trigonal ordered Cs0.5Na2.5Bi (11-20) surface (P3m1, #156), 13.6 Å film; r²SCAN (remark: doubtful: it includes the strain energy of another functional's geometry); surface energy 0.33 J/m2
monoclinic Na4AgCl5 (C2/m, #12), Te replacing Cl (Te_Cl) (site 2 of 3), 1 in 15; GGA-PBEsol; substitutional energy 3.95 eV
AgZn4 (I4/m), (110) surface, 8.7 Å film; r²SCAN (remark: doubtful); N(E) within ~0.2 eV of EF 0.266 states/eV per atom
cubic antiperovskite Na3TeH; MACE-MPA-0 (machine-learned potential); bulk modulus B 28 GPa
rhombohedral ordered K0.5Na0.5HgBr3 (R-3, #148); GGA-PBEsol; bulk modulus B 11 GPa
Zr2Ti3C5 (Immm), (010) surface, 8.9 Å film; SOGGA; theoretical E_gap 0.00 eV
tetragonal ordered InAs0.5Sb0.5 (100) surface (P4/nmm, #129), 8.5 Å film; HISS; theoretical E_gap 0.00 eV; vs expt.: InAs0.5Sb0.5 (alloy, zinc blende, F-43m): band gap 0.11 eV (film, 5 K, magneto-infrared transmission)
monoclinic MnAg7AuCu2 (Cm, #8); LDA; N(E) within ~0.4 eV of EF 0.314 states/eV per atom; spin polarization near the Fermi level -14.78 %; maximum site-projected spin moment 3.900 μB